DFT results

r²SCAN predicts that TaRhPt (Imm2) has a ΔE_f of -0.7 eV atom⁻¹.

r²SCAN gives MgAlSi (P4/nmm) a L* of 70, a CIELAB red-green coordinate a* of 4, a CIELAB yellow-blue coordinate b* of -22 and a CIE 1976 a,b chroma of 22.

r²SCAN gives AuZnSb (F-43m) a compression modulus of 88 GPa.

r2SCAN+rVV10 predicts that Hg11Ga4P4Cl16 (C2/m) has an effective hole mass parallel to b of 2.7 m0 and a hole effective mass along the a axis of 8.4 m0.

r²SCAN gives NaCaRh₄Ge₄ (P4/mmm) an absorption cross section per particle volume (C_abs/V) for a small sphere immersed in water, 400 to 700 nm of 19 μm²/μm³ and an absorption cross section per particle volume (C_abs/V) for a small sphere immersed in water, 700 to 1350 nm of 7.3 μm²/μm³.

r²SCAN gives Sc₆Ru₇Al₁₆ (Fm3̄m) a 3d orbital population per Sc atom (occupied states) of 1.8, a centre of gravity of the occupied Sc 3d states with respect to the Fermi energy of -1.75 eV, a 4d orbital population per Ru atom (occupied states) of 7.7, a centre of gravity of the occupied Ru 4d states with respect to the Fermi energy of -2.39 eV, a 3p orbital population per Al atom (occupied states) of 2.2 and a centre of gravity of the occupied Al 3p states with respect to the Fermi energy of -3.45 eV.

r²SCAN gives Rh₃ZnAl₂ (P4/mmm) an imaginary part of the dielectric constant due to interband transitions at 3 eV of 12 and an imaginary part of the dielectric constant due to interband transitions at 5 eV of 4.5.

r2SCAN+rVV10 gives C₈H₁₀Br₂Cl₄N₆O₂Pd (P1̄) a volume of 13 Å^3/atom. In experiments on C8H10Br2Cl4N6O2Pd (P-1), the volume is 13.76 Å³/atom (295 K, diffraction).

r2SCAN+rVV10 gives C3H2K2O5 (P21/c) a K/μ of 2.38, a speed of longitudinal sound waves of 4.67 km s⁻¹, a transverse sound velocity of 2.42 km s⁻¹, a mean sound speed of 2.71 km s⁻¹, a T_Debye of 347 K and a κ_min of 0.98 W/m·K.

r2SCAN shifted to the HSE06 gap gives Cs₂PuF₆ (P3̄m1) a direct absorption edge (α = 1 μm⁻¹) of 6.89 eV, a calculated E_onset − E_g of 2.91 eV, a direct absorption edge (α = 10 μm⁻¹) of 7.66 eV, an α at 589 nm (direct transitions only) of 0.00 per μm and an ideal solar cell efficiency for a 0.5 μm thick absorber with direct absorption only of 0.0 %.

r2SCAN+rVV10 predicts that K₃TlCl₆ (P2₁/c) has a thallium electric field gradient (V_zz) of 3.73 ×10²¹ V/m² and a (V_xx − V_yy)/V_zz at the Tl site of 0.38.

r2SCAN+rVV10 gives K₂UNpS₆ (P2₁/c) a volume of 27 Å^3/atom.